DFT results

r²SCAN+SOC gives a neutral Nb-on-In antisite in NbIn (space group I4/mmm) (24-atom cell) a mean density of states in a window of roughly ±0.4 eV centred on E$_{F}$ of 0.638 states/eV per atom.

r2SCAN gives rhombohedral lanthanum ferrite a mean density of states in a window of roughly ±0.4 eV centred on E$_{F}$ of 0.206 states/eV per atom, a degree of spin polarisation around E$_{F}$ of -29.87 % and a maximum atom-resolved spin moment of 4.107 μB. Measurements on LaFeO3 (Pnma) find an ordered moment of 4.4 μB (for Fe, at 110 K, by neutron diffraction, on a polycrystal).

r²SCAN+D3(BJ)+SOC gives PtCu3 (space group Pm-3m) a mean density of states in a window of roughly ±0.4 eV centred on E$_{F}$ of 0.465 states/eV per atom.

r2SCAN gives Li$_\text{Cu}$ (site 1 of 4) in intermetallic PdAu$_{2}$Cu$_{4}$Sn$_{5}$ (space group #156) (1-in-12 replacement) a mean density of states in a window of roughly ±0.4 eV centred on E$_{F}$ of 0.383 states/eV per atom.

r2SCAN predicts that CrTiLiKSe$_{4}$ (space group #10) (remark: doubtful: the run may have ended in a false, metastable or unconverged electronic or spin state) has a mean density of states in a window of roughly ±0.4 eV centred on E$_{F}$ of 0.319 states/eV per atom and a degree of spin polarisation around E$_{F}$ of 99.19 %.

r²SCAN+D3(BJ)+SOC predicts that V$_\text{Ir}^{0}$ in intermetallic SrIrRh$_{2}$Ga$_{4}$ (space group #166) (32-atom host supercell) has a mean density of states in a window of roughly ±0.4 eV centred on E$_{F}$ of 0.370 states/eV per atom.

SG4 gives B$_\text{i}^{0}$ in intermetallic MgY$_{3}$Pd$_{4}$ (space group #123) (32-atom host supercell) a mean density of states in a window of roughly ±0.4 eV centred on E$_{F}$ of 0.531 states/eV per atom.

r²SCAN+rVV10 gives V$_\text{Si}^{0}$ (site 2 of 4) in titanium nickel silicide (TiNi$_{3}$Si$_{4}$) (space group #6) (32-atom host supercell) a mean density of states in a window of roughly ±0.4 eV centred on E$_{F}$ of 0.513 states/eV per atom.

rev-vdW-DF2 predicts that ruthenium nickel indium silicide (RuNi$_{3}$InSi$_{7}$) (space group #38) (dopant pair: middle) has a mean density of states in a window of roughly ±0.4 eV centred on E$_{F}$ of 0.289 states/eV per atom.

OFR2 gives intermetallic CrPt$_{6}$Au (space group #123) a mean density of states in a window of roughly ±0.4 eV centred on E$_{F}$ of 1.107 states/eV per atom, a degree of spin polarisation around E$_{F}$ of 27.71 % and a maximum atom-resolved spin moment of 2.616 μB.

AM05 gives Si$_\text{Bi}$ in indium bismuthide (InBi) (space group #129) (6.25% Si doping) a mean density of states in a window of roughly ±0.4 eV centred on E$_{F}$ of 0.375 states/eV per atom.

r2SCAN predicts that Zn$_\text{Al}$ (next to 4 Ag and 8 Al) in intermetallic NiAgAl$_{3}$ (space group #107) (1-in-15 replacement) has a mean density of states in a window of roughly ±0.4 eV centred on E$_{F}$ of 0.369 states/eV per atom.